Li2Pd3SSe8 [R-3m] by GGA-PBE → volume per atom 22 Å³/atom
RbW2O6 [Fd-3m], (001) in-plane biaxial strain of +1.6% by PET-OMAD-S (machine-learned potential) → volume per atom 16 Å³/atom
ordered NbSSe0.5Te0.5 [P3m1] by PBE+D3(BJ) → volume per atom 21 Å³/atom
Ta2Nb3N5 [R-3m], at 10 GPa by PET-OMat-S (machine-learned potential) → volume per atom 11 Å³/atom
CdZn2O3 [I-4m2] by PET-OMat-S (machine-learned potential) → volume per atom 14 Å³/atom
WVO4 [Cmmm], (010) in-plane biaxial strain of -1% by MACE-MPA-0 (machine-learned potential) (remark: doubtful: it relaxed to a cell whose proportions differ from the given one's by over 8%) → volume per atom 11 Å³/atom
PtNiAl3 [P3m1], at 4 GPa by TPSS → volume per atom 15 Å³/atom
TaP [P-6m2], (11-20) in-plane biaxial strain of -1.5% by PET-OMat-S (machine-learned potential) → volume per atom 16 Å³/atom
CsReN2F2 [C2/c], uniaxially strained by +1% along [100] by PET-OMat-S+D3(BJ) (machine-learned potential) → volume per atom 19 Å³/atom
MgZnO2 [R-3m], +1% uniaxial strain along [0001] by r²SCAN → volume per atom 10 Å³/atom
antiperovskite Ca3SnO, uniaxially strained by +1.5% along [001] by CHGNet 0.3.0+D3(BJ) (machine-learned potential) → volume per atom 22 Å³/atom [experiment: unstrained Ca3SnO (Pm-3m): volume = 22.59 Å³/atom (diffraction)]
TiMoSi2 [P2_1/m] by GGA-PBEsol → volume per atom 14 Å³/atom
Ge2Si5C5 [Cm], at 16 GPa by r²SCAN (remark: doubtful: the cells may differ in a second way, such as a distortion that only some of them made, so their differences needn't come from the stated change) → volume per atom 12 Å³/atom
BaCaMg4P4 [P2/m], +1% biaxial strain in the (100) plane by r²SCAN → volume per atom 24 Å³/atom
CaCu2O2 [I4_1/amd], at 15 GPa by PET-MAD-S 1.6+D3(BJ) (machine-learned potential) → volume per atom 11 Å³/atom
ordered Ga0.75Al0.25Sb [P3m1] by PET-OMAD-S+D3(BJ) (machine-learned potential) → volume per atom 28 Å³/atom
CsO [Immm] by PET-MAD-S 1.6 (machine-learned potential) → volume per atom 26 Å³/atom [experiment: volume = 26.11 Å³/atom (diffraction)]
perovskite MgGeO3 [Pnma], -3% uniaxial strain along [001] by PBE+D3 → volume per atom 9 Å³/atom [experiment: unstrained MgGeO3 (C2/c): volume = 10.88 Å³/atom (293 K, diffraction)]
WSSe [P-3m1] by GFN1-xTB (tight binding) → volume per atom 18 Å³/atom
CoSc2SnO6 [P-6m2] by rigid-ion Morse (force field) → volume per atom 12 Å³/atom
RbPbI3 [Pm-3m], at 2 GPa by GGA-PBE → volume per atom 46 Å³/atom
hcp Fe [P6_3/mmc] by GGA-PBE → volume per atom 10 Å³/atom [experiment: Fe (Im-3m): volume = 11.73 Å³/atom (diffraction)]
ordered Sc0.6In0.4N [C2/m] by PET-OMAD-S (machine-learned potential) → volume per atom 12 Å³/atom
SnCdO2 [Pm], at 16 GPa by MACE-MPA-0+D3(BJ) (machine-learned potential) → volume per atom 13 Å³/atom